Computed values

Compound	Space group	System	Method	Remark	Result	observed
Cu2Ni (001)	I4/mmm	slab thickness = 5.3 Å	PW91	-	WF 4.5 eV	-
Hf3TiC2N2	P4mm	-	r2SCAN	-	cell volume per atom 12 Å³ per atom	-
TaVSe4	P-6m2	Sb on the Se site (next to 3 V), -0.8% equibiaxial strain parallel to (0001), Sb doping level 25%	PBE+D3(BJ)	-	lattice parameter a 3.348 Å; unit-cell edge length c 12.65 Å; mean distance between the dopant and its 3 nearest neighbours 2.834 Å; volumetric strain based on volume per atom 4.220 %	-
CaPbB4C4	I422	neutral Ca-on-Pb antisite, 40-atom cell	PBE	-	calculated widest gap in the density of states around EF 0.426 eV; calculated E_gap (HOMO-LUMO) 0.426 eV	-
zirconium silicate	-	(110)-oriented film, ≈9 Å thick, O → Se substitution at the outermost O sites	PBEsol	-	average nearest-neighbor distance ⟨dNN⟩ 1.824 Å; geometric thickness (center to center of the outermost atoms) 10.48 Å; nearest-neighbour distance from a substitution site to the rest of the slab 2.237 Å	-
GaIn3Se3S	Cm	two-dimensional crystal, layer count 2	PET-OMat-S+D3(BJ) (machine-learned potential)	-	energy of cleavage 0.3 J m-2	-
Pb2Rh (101)	I4/mcm	slab thickness = 6.6 Å	PBEsol	-	specific surface energy 0.7 J m-2	-
antifluorite lithium oxide	-	neutral O vacancy, 48-site supercell	r2SCAN+rVV10	-	calculated widest gap in the density of states around EF 2.916 eV; calculated E_gap (HOMO-LUMO) 2.690 eV	undoped Li2O (Fm-3m): optical gap = 6.6 eV (optical absorption)
CuAgBr2	R3m	-	PBE	-	incompressibility 33 GPa	-
HfCdCl6	R3	-	MACE-MPA-0+D3(BJ) (machine-learned potential)	-	arithmetic mean of the Voigt and Reuss shear moduli 7.46 GPa; Hill-averaged Young's modulus 18.85 GPa; stiffness matrix element C11 32.62 GPa; stiffness matrix element C12 14.36 GPa; stiffness matrix element C13 4.10 GPa; stiffness matrix element C33 18.49 GPa	-
PbSiGe2	R3m	Sb on the Ge site (next to 1 Pb and 3 Si), 1 out of 14	WC	doubtful: it includes the strain energy of another functional's geometry	energy of substitution 0.4 eV	-
rhenium nitride tetrachloride	I4	neutral Cl-on-N antisite defect, 24-site supercell	PBE0	doubtful: the moment doesn't fit the electron count, so bands are partly filled on this k-mesh	calculated widest gap in the density of states around EF 0.220 eV; calculated E_gap (HOMO-LUMO) 0.000 eV; total spin moment per cell 1.5 μB; largest atomic spin magnetic moment 0.744 μB	-
Sn3ZrS8	P2/m	-	PBE+D3(BJ)	-	E_f -0.8 eV/atom	-
Cu2Sb	P4/nmm	Pb substituting for Sb, 25% Pb	r2SCAN	-	lattice parameter a 3.998 Å; unit-cell edge length c 6.145 Å; mean distance between the dopant and its 9 nearest neighbours 2.811 Å; volumetric strain based on volume per atom 1.321 %	-
Nb2W2Se5Te3	P3m1	Sb substituting for Te (site 1 of 3), 1 in 9	PBE+D3(BJ)	-	energy of substitution 1.2 eV	-
CdCa3O4 (110)	P4/mmm	slab thickness = 4.8 Å	PBE	-	EA 1.6 eV	-
In2AlSb3	I-4m2	(100) surface, 4.6 Å film	HSE06@PBE	-	EA 3.5 eV	-
ZnMg3SiGeO8	P3m1	-	PBE0@PBE	-	calculated widest gap in the density of states around EF 6.139 eV; calculated E_gap (HOMO-LUMO) 6.139 eV	-
PtSnS2Se2	P3m1	-	PBE0	-	calculated widest gap in the density of states around EF 1.701 eV; calculated E_gap (HOMO-LUMO) 1.701 eV	-
rutile vanadium dioxide (100)	-	slab thickness = 9.1 Å	r2SCAN+rVV10	-	calculated energy gap 0.0 eV	bulk VO2 (monoclinic): band gap = 0.6 eV (semiconducting phase, approximate value)
InAl3O6	R3	N substituting for O (4-fold site), 16.7% N	r2SCAN	-	calculated widest gap in the density of states around EF 1.999 eV; calculated E_gap (HOMO-LUMO) 1.127 eV	-
Al4ZnCdO8	F-43m	-	PBE0@PBE	-	calculated energy gap 5.7 eV	-
CuAu-ordered silver indium selenide	-	-	PBE	-	stiffness matrix element C44 19.16 GPa; ν_VRH 0.361; polycrystalline P-wave velocity 3.419 km s⁻¹; shear sound speed (polycrystalline) 1.594 km s⁻¹; Debye temperature (elastic) 173.7 K	AgInSe2 (I-42d): transverse speed of sound = 1.51 km/s (by ultrasonic resonance interference, on a polycrystal); AgInSe2 (chalcopyrite, I-42d): Debye temperature = 138 K (single crystal); AgInSe2 (tetragonal chalcopyrite, I-42d): longitudinal speed of sound = 3.296 km/s (ceramic, ultrasonic resonance interference)
Ga2Al3Sb5	Cm	(11-20) surface, 6.5 Å film	PBEsol	-	specific surface energy 0.6 J m-2	-